- CdGd3O [R-3m, No. 166]: PBEsol+U magnetization M 0.00 μ_B/atom
- BiFeO3 [P4mm], +2.4% uniaxial strain along [110]: HSE06 hybrid DFT magnetization M 0.00 μ_B/atom; vs measured: BiFeO3 (perovskite): saturation moment per atom = 0.01 μB (in a saturating field, 5 K, weak ferromagnetism of canted antiferromagnet, epitaxial film, SQUID magnetometry)
- IrCu [Pm-3m, No. 221]: r²SCAN+SOC magnetization M 0.43 μ_B/atom
- NiCrSb2 [P63/mmc], on the lattice of NiWSb2: HSE06 hybrid DFT magnetization M 0.89 μ_B/atom
- Co6Ga2Al [C2/m]: r2SCAN meta-GGA magnetization M 1.06 μ_B/atom
- Nb2Co7 [C2/m, No. 12], +1.6% (100) biaxial strain: MGGAC magnetization M 1.07 μ_B/atom
- ZrCrSb [Pnma, No. 62]: DFT-LDA magnetization M 0.00 μ_B/atom
- V2Cu3Ni3 [Pmmm, No. 47], [010] axis strained uniaxially by +3.6%: TASK magnetization M 0.65 μ_B/atom
- Ba2WCuO6 [I4/mmm, No. 139], +2% (001) biaxial strain: r2SCAN meta-GGA magnetization M 0.10 μ_B/atom
- VNiBi [P63/mmc]: DFT-LDA (remark: not the ground state) magnetization M 0.45 μ_B/atom
- VZnGa [P63/mmc, No. 194], at 6 GPa: OFR2 magnetization M 0.37 μ_B/atom
- post-perovskite Mn2O3 [Cmcm, No. 63]: MS0 magnetization M 1.60 μ_B/atom
- Ca2RhZnO6 [C2/m], at 10 GPa: WC magnetization M 0.24 μ_B/atom
- UCuAs2 [P4/nmm, No. 129]: HISS magnetization M 0.54 μ_B/atom; vs measured: saturation moment per atom = 0.3175 μB (single crystal, magnetisation)
- inverse Heusler Mn2CoGe, -2.25% (001) biaxial strain: r2SCAN meta-GGA (remark: doubtful: the run may have ended in a false, metastable or unconverged electronic or spin state) magnetization M 2.21 μ_B/atom; vs measured: unstrained Mn2CoGe (F-43m): saturation moment per atom = 0.7475 μB (polycrystal, 5 K, SQUID)
- Mn2NiIn3 [P4/mmm, No. 123]: SOGGA magnetization M 0.98 μ_B/atom
- NiCo2Ir2ZnGa2 [P4mm, No. 99]: rVV10 magnetization M 0.31 μ_B/atom
- NbCo2Si [Fm-3m, No. 225]: DFT-LDA magnetization M 0.36 μ_B/atom
- Au4MnS4 [I-42m, No. 121]: r2SCAN meta-GGA magnetization M 0.43 μ_B/atom
- Mn2Ge [P63/mmc], -2% uniaxial strain along [0001]: mBEEF magnetization M 2.10 μ_B/atom
- MgLa2MnO6 [R-3, No. 148]: PBEsol+SOC magnetization M 0.30 μ_B/atom
- YMnRuGe2 [I-4m2, No. 119]: r²SCAN+SOC magnetization M 0.56 μ_B/atom
- Fe2Ni9Pb [P4/mmm]: BEEF-vdW magnetization M 0.87 μ_B/atom
- GdNbSe4 [C2/c]: MS-B86bl magnetization M 1.17 μ_B/atom